DFT results

Crystal  Space group  experimental value  Functional  Volume [Å^3/atom]
Sc3GeSe2  Immm  -  r2SCAN  20.7
Pt4Zn3Ge4  R-3m  -  r2SCAN  17.0
Li2PrAlO4  I-42m  -  r2SCAN  11.0
Ba7Ru8O32  P1  -  r2SCAN  17.6
Hf2Zr3Si3  P63/mcm  -  r2SCAN  18.9
BeCHF2  P-3m1  -  r²SCAN+rVV10  10.1
Ca2NiCu2  Immm  -  r2SCAN  19.1
KPd4As2  R-3m  -  r2SCAN  20.0
CoSbS  P213  CoSbS (Pmn21): volume = 17.15 Å³/atom (diffraction)  r2SCAN  16.5
CsTa8Te12  P-1  -  r²SCAN+rVV10  32.5
LuScAl2O6  Pmn21  -  HSE06  9.6
BaCu2Si  P63/mmc  -  r2SCAN  21.2
PbCu6MnW8O32  P1  -  r²SCAN+U  11.4
hexagonal gallium sesquisulfide  -  Ga2S3 (Cc): volume = 21.34 Å³/atom (294 K, diffraction)  r2SCAN  22.0
CdZn2F6  P42/mnm  -  r2SCAN  12.7
CuMg12Ni4ScO18  P4/nmm  -  r²SCAN+U  9.5
Y5Os3  P4/ncc  -  r2SCAN  23.4
chalcopyrite CdSnAs2  I-42d  -  HSE06  28.4
W3MoTe12O48  P-1  -  r²SCANh  11.7
Mo2O4(AsO4)F  P-421m  -  HSE06+D3  11.7
ZnIn2TiN4  Pmn21  -  HSE06  13.7
BeV2O4  P21/c  -  r²SCAN+U  9.4
Mg3Ge2Nb2O12  P-1  -  r²SCAN+U  11.5
Sr3Lu2Si3O12  Ia-3d  -  r²SCAN+rVV10  12.8
LaCdAsSe  P3m1  -  r²SCAN+rVV10  28.9
LiAc2CuO2Se2  P-4m2  -  r2SCAN  19.8
La23TcO24(O2)12  Pm  -  r2SCAN  15.4
germanium monoselenide  Pnnm  GeSe (Pnma): volume = 22.91 Å³/atom (diffraction)  r²SCAN+D4  24.2
Cu11Hg6ZnSn5BTe24  P1  -  r2SCAN  29.6
BC18OF15  P-1  volume = 12.62 Å³/atom (173 K, diffraction)  r²SCAN+rVV10  11.6
Sc5In7Sn8  I4/m  -  r2SCAN  23.4
SrPdTe  P213  -  r2SCAN  27.9